First-principles data

Calculations on LiSc4Ru3Rh3Sb4 (space group P-43m, cubic) with r2SCAN+rVV10 yield an E_form of -0.73 eV atom⁻¹.
With DFT (r2SCAN), we obtain for CeZr7O16 (space group P-4m2, tetragonal) an E_form of -3.66 eV atom⁻¹.
With r2SCAN+U, we obtain for CuMg5O6 (space group C2/m, monoclinic) an E_form of -2.65 eV atom⁻¹.
Calculations on ZnSi3SbAs (space group P-3m1, trigonal) with r2SCAN+rVV10 yield an E_form of 0.01 eV atom⁻¹.
Calculations on Cu2Mn3S4 (space group Cc, monoclinic) with DFT (r2SCAN) yield an E_form of -0.81 eV atom⁻¹.
Calculations on AgInTeSe (space group I212121, orthorhombic) with r2SCAN+D4 yield an E_form of -0.42 eV atom⁻¹.
Calculations on (CF4)(SF4) (space group Cmc21, orthorhombic) with HSE06+D3 yield an E_form of -1.85 eV atom⁻¹.
Calculations on Hf3CN (space group R-3, rhombohedral) with DFT (r2SCAN) yield an E_form of -1.16 eV atom⁻¹.
With DFT (r2SCAN), we obtain for terbium borate (space group R-3c, rhombohedral) an E_form of -3.34 eV atom⁻¹.
With DFT (r2SCAN), we obtain for Tl2CuCdScTe4 (space group C2/m) an E_form of -0.67 eV atom⁻¹.
With r2SCAN+rVV10, we obtain for rock-salt mercury polonide an E_form of 0.01 eV atom⁻¹.
With DFT (r2SCAN), we obtain for Cs4Al2O5 (space group Pnma) an E_form of -2.31 eV atom⁻¹.
Calculations on chalcopyrite GaAlAs2 (space group I-42d) with DFT (r2SCAN) yield an E_form of -0.54 eV atom⁻¹.
With hybrid DFT (HSE06), we obtain for Cs2Tl8LuAl9Ge10O40 (space group P-4, tetragonal) an E_form of -2.11 eV atom⁻¹.
Calculations on orthorhombic Ca2Si (space group Pnma) with DFT (r2SCAN) yield an E_form of -0.55 eV atom⁻¹. Experimentally, Ca2Si (Pnma) has a formation enthalpy of -168 kJ/mol, or -0.5804 eV/atom (powder, 298 K, Knudsen effusion mass spectrometry and microbalance).
Calculations on W2FeB2 (space group P4/mbm) with DFT (r2SCAN) yield an E_form of -0.38 eV atom⁻¹.
Calculations on copper gallium selenide (space group P-4m2, tetragonal) with DFT (r2SCAN) yield an E_form of -0.56 eV atom⁻¹. In the lab, CuGaSe2 (I-42d) shows a formation enthalpy of -316.6 kJ/mol.
Calculations on Ge2SiAs3 (space group C2/m, monoclinic) (spin-restricted) with DFT (r2SCAN) yield an E_form of -0.04 eV atom⁻¹.
Calculations on MgV2SiO8 (space group I-42d) with r2SCAN+U yield an E_form of -2.63 eV atom⁻¹.
Calculations on Nb3V3O8 (space group P-1, triclinic) with r2SCAN+U yield an E_form of -2.46 eV atom⁻¹.
With DFT (r2SCAN), we obtain for IrZnAs (space group C2/m, monoclinic) an E_form of -0.23 eV atom⁻¹.
With DFT (r2SCAN), we obtain for Fe3GaSn2 (space group P6/mmm, hexagonal) an E_form of 0.00 eV atom⁻¹.
Calculations on Ba4SrRh2Pd2Ge4H5F (space group Imm2, orthorhombic) with DFT (r2SCAN) yield an E_form of -0.97 eV atom⁻¹.
Calculations on PbHfV2O8 (space group P-1, triclinic) with DFT (r2SCAN) yield an E_form of -2.65 eV atom⁻¹.